DFT results

Task: estimate the rVV10 result for the point defect Nb_Hf (site 1 of 2) in Hf₂Ti₂S₅Se₃ (P3m1, No. 156) (1 of 8 replaced).
Answer: DOS within ~0.4 eV of EF 0.367 states/eV per atom

Q: What does MS0 give for the (110) surface of TaNbMoMn (P4mm) (6.6 Å film) (remark: doubtful)?
A: The spin polarisation of the electronic states near the Fermi level is -22.29 %.

Q: What does mBEEF give for the (001) surface of Pd3Ag8 (C2/m) (9.8 Å film)?
A: The DOS within ~0.2 eV of EF is 0.288 states/eV per atom.

Task: estimate the optB88-vdW result for the point defect Cu_Mn (site 3 of 3) in La₂Mn₃RhP₄ (P-4m2, No. 115) (1 of 9 replaced) (remark: doubtful: the cells may be in different spin or electronic states, so their differences needn't come from the stated change).
Answer: DOS within ~0.4 eV of EF 0.817 states/eV per atom and net μ_spin per cell 14.99 Bohr magnetons

Task: estimate the r²SCAN result for the (110) surface of ThNiSi (I41md) (10.0 Å film).
Answer: surface energy per unit area 1.60 J/m²

Task: estimate the r²SCAN+D3(BJ) result for Ti2TaSi6 (C222).
Answer: formation enthalpy -0.58 eV/atom

Task: estimate the r²SCAN result for Sn substituting for Sb in In2Al2P3Sb (R3m) (1 in 4).
Answer: substitution energy E_sub 0.48 eV

Task: estimate the DSH result for the point defect Bi_Sb (next to 6 Se) in Sb₂Se₂Te (R3m, No. 160) (1 of 14 replaced).
Answer: calculated widest gap in the density of states around EF 0.593 eV and calculated energy gap between occupied and unoccupied states 0.593 eV

Task: estimate the SevenNet-0 (machine-learned potential) result for Fe2Ir (C2/m) (remark: doubtful: it relaxed to a cell whose proportions differ from the given one's by over 8%).
Answer: volume per atom 11.8 Å^3/atom

Task: estimate the MGGAC result for Zr₂Rh₂In (100) (P4/mbm, No. 127) (t_film = 7.5 Å).
Answer: vacuum work function 3.70 eV

Task: estimate the r²SCAN result for the point defect Li_Au in PtPd₂Au (C2/m, No. 12) (1 of 9 replaced).
Answer: DOS within ~0.4 eV of EF 1.173 states/eV per atom

Q: What does rev-vdW-DF2 give for YScInAl (110) (F-43m, No. 216) (t_film = 12.5 Å)?
A: The vacuum work function is 3.93 eV.

Q: What does HSE06+D3(BJ) give for V substituting for W in WMoS4 (Amm2) (16.7% V)?
A: The calculated widest gap in the density of states around EF is 1.184 eV and the calculated energy gap between occupied and unoccupied states is 0.000 eV.
In experiments on undoped WMoS4 (alloy, P63/mmc), the band gap is 1.4 eV (photoluminescence at ambient conditions).

Task: estimate the vdW-DF-cx result for V substituting for Ge in GeS2 (P42/nmc) (1 in 8).
Answer: substitution energy E_sub -1.11 eV

Q: What does GGA-PBEsol give for the point defect Co_Ir (q = 0) (site 2 of 3) in WIr₂Co (Amm2, No. 38) (32 atoms per supercell, pure elements as reference)?
A: The formation energy is 0.50 eV.

Task: estimate the PET-MAD-S 1.6+D3(BJ) (machine-learned potential) result for MgCd2STe2 (P3m1).
Answer: frequency of the lowest Γ-point optical mode (negative values denote imaginary frequencies) 29.62 cm^-1